Calculated properties

Q: What does r²SCAN0 give for the (11-20) facet of Pb4S2SeTe [R3m] (film thickness 11.0 Å)?
A: The ionization potential is 5.40 eV.

Task: estimate the r²SCAN+D3(BJ) result for an ultrathin sheet of Hf3S2Se2Te2 [C2/m] (2 ML).
Answer: ionization potential 4.97 eV

Task: estimate the LDA result for an ultrathin sheet of 3R-tungsten disulphide (3 ML) (remark: doubtful).
Answer: ionization potential 5.48 eV
In experiments on WS2 (R3m), the ionisation energy is 5.74 eV (film, 1 layer).

Task: estimate the PBE result for the (100) facet of rutile (titania) (film thickness 11.5 Å).
Answer: ionization potential 7.61 eV
Measurements on TiO2 (P42/mnm) find an ionisation energy of 8.2 eV ((110) face).

Q: What does PBE give for the (11-20) surface of Pb2SSe [R-3m] (10.8 Å film)?
A: The ionization potential is 4.43 eV.

Q: What does PBEsol+D3 give for the (100) facet of β-InGaO3 (film thickness 12.7 Å)?
A: The ionization potential is 6.69 eV.

Task: estimate the r2SCAN result for the (11-20) facet of ordered CdS0.8Se0.2 [R3m] (film thickness 4.2 Å).
Answer: ionization potential 6.16 eV

Q: What does PBE give for the (11-20) facet of GaAlAsSb [P3m1] (film thickness 4.2 Å)?
A: The ionization potential is 5.39 eV.